DFT results

We ran MACE-MPA-0 (machine-learned potential) on PbSi2Ge3 (I-4m2, No. 119) and found that its C44 is 24.06 GPa.
We ran PET-OMat-S (machine-learned potential) on LaCeB8C4 (I4/mmm) and found that its C44 is 76.24 GPa.
When TiCo4Ge (P-6m2, No. 187) is calculated with MACE-MPA-0 (machine-learned potential), the C44 is 22.43 GPa, the ν_H is 0.386, the longitudinal wave speed c_L in a polycrystal is 5.650 km/s, the shear sound speed (polycrystalline) is 2.432 km/s and the θ_D^el is 358.1 K.
We ran DFT (PBEsol) on ordered Sn0.5Ge0.25Si0.25 (P-4m2, No. 115) (remark: doubtful) and found that its C44 is 37.43 GPa, its ν_H is 0.277, its empirically estimated Vickers hardness is 4.528 GPa, its longitudinal wave speed c_L in a polycrystal is 4.382 km/s, its shear sound speed (polycrystalline) is 2.434 km/s and its θ_D^el is 266.6 K.
We ran PET-MAD-S 1.6 (machine-learned potential) on PbSiC2 (I-42d) and found that its C44 is 142.0 GPa, its ν_H is 0.232, its longitudinal wave speed c_L in a polycrystal is 6.133 km/s, its shear sound speed (polycrystalline) is 3.625 km/s and its θ_D^el is 497.5 K.
We ran PET-OMat-S (machine-learned potential) on Zr4MgAlC2 (P-6m2) and found that its C44 is 36.82 GPa.
When Au (Fm-3m, No. 225) is calculated with DFT (PBEsol), the C44 is 35.45 GPa. Measurements on it find a C44 of 42 GPa (fcc).
We ran PET-OMat-S (machine-learned potential) on ordered In0.5Ga0.5P (P3m1, No. 156) (with the lattice vectors of InGaAs2) and found that its C44 is 29.43 GPa, its ν_H is 0.123, its longitudinal wave speed c_L in a polycrystal is 4.487 km/s, its shear sound speed (polycrystalline) is 2.941 km/s and its θ_D^el is 320.7 K.
When PdNi (P-6m2, No. 187) is calculated with MACE-MPA-0 (machine-learned potential), the C44 is 56.54 GPa, the ν_H is 0.329, the longitudinal wave speed c_L in a polycrystal is 4.988 km/s, the shear sound speed (polycrystalline) is 2.519 km/s and the θ_D^el is 354.2 K.
We ran PET-OMAD-S (machine-learned potential) on AlInTi4N2 (P-6m2, No. 187) and found that its C44 is 97.78 GPa.
When AlNi (R-3m, No. 166) (initial symmetry C2/m) is calculated with MEAM (force field), the C44 is 119.3 GPa, the E − E(CuPt-type) is 0.000 meV atom⁻¹, the ν_H is 0.303, the longitudinal wave speed c_L in a polycrystal is 6.302 km/s, the shear sound speed (polycrystalline) is 3.352 km/s and the θ_D^el is 476.1 K. When AlNi (Pm-3m) is measured, the Poisson's ratio is 0.313 (polycrystal, 295 K).
When CSi11 (P3m1, No. 156) is calculated with DFT (PBEsol), the C44 is 56.50 GPa.
When In6GaP7 (R3m, No. 160) is calculated with MACE-MPA-0 (machine-learned potential), the C44 is 25.88 GPa.
When cristobalite-type BPO4 is calculated with PET-MAD-S 1.6 (machine-learned potential), the C44 is 68.43 GPa, the ν_H is 0.103, the longitudinal wave speed c_L in a polycrystal is 7.167 km/s, the shear sound speed (polycrystalline) is 4.768 km/s and the θ_D^el is 707.3 K.
When Sb2SC (P6_3/mmc, No. 194) is calculated with MACE-MPA-0 (machine-learned potential), the C44 is 62.38 GPa, the ν_H is 0.316, the longitudinal wave speed c_L in a polycrystal is 4.901 km/s, the shear sound speed (polycrystalline) is 2.545 km/s and the θ_D^el is 317.0 K.
When HgZnSe2 (P63mc) is calculated with DFT (PBE) (remark: doubtful), the C44 is 16.42 GPa, the ν_H is 0.338, the longitudinal wave speed c_L in a polycrystal is 3.294 km/s, the shear sound speed (polycrystalline) is 1.630 km/s and the θ_D^el is 181.4 K.
When RuZrBa2O6 (Fm-3m, No. 225) is calculated with DFT (PBEsol), the C44 is 81.48 GPa, the largest on-site spin moment is 1.052 Bohr magnetons, the ν_H is 0.269, the longitudinal wave speed c_L in a polycrystal is 6.648 km/s, the shear sound speed (polycrystalline) is 3.738 km/s and the θ_D^el is 520.4 K.
When β-Sn3N4 (P6_3/m, No. 176) is calculated with DFT (PBEsol), the C44 is 33.73 GPa, the ν_H is 0.375, the empirically estimated Vickers hardness is 4.731 GPa, the longitudinal wave speed c_L in a polycrystal is 5.155 km/s, the shear sound speed (polycrystalline) is 2.305 km/s and the θ_D^el is 303.6 K. As measured, Sn3N4 (Fd-3m) has a Vickers hardness of 11 GPa (load 1 N).
We ran PET-OMat-S (machine-learned potential) on SrPbLi2H6 (P4/mmm, No. 123) and found that its C44 is 31.55 GPa.
We ran WC on HgZnSeTe (P3m1, No. 156) (remark: doubtful) and found that its C44 is 8.84 GPa, its ν_H is 0.408, its longitudinal wave speed c_L in a polycrystal is 3.129 km/s, its shear sound speed (polycrystalline) is 1.235 km/s and its θ_D^el is 137.3 K.
We ran MACE-MPA-0 (machine-learned potential) on HfSiC2 (P3m1, No. 156) (remark: doubtful: it relaxed to a cell whose proportions differ from the given one's by over 8%) and found that its C44 is 50.72 GPa.
When ZrMoN2 (P-3m1) is calculated with PET-OMAD-S (machine-learned potential), the C44 is 218.1 GPa, the ν_H is 0.232, the longitudinal wave speed c_L in a polycrystal is 7.989 km/s, the shear sound speed (polycrystalline) is 4.718 km/s and the θ_D^el is 703.3 K.
When Rb3CsH2Br2 (I4/mmm, No. 139) is calculated with SevenNet-0 (machine-learned potential), the C44 is 23.94 GPa, the ν_H is 0.248, the longitudinal wave speed c_L in a polycrystal is 3.923 km/s, the shear sound speed (polycrystalline) is 2.271 km/s and the θ_D^el is 216.6 K.
We ran PET-OMat-S (machine-learned potential) on Al2Ti8C3N3 (P3m1, No. 156) and found that its C44 is 127.8 GPa.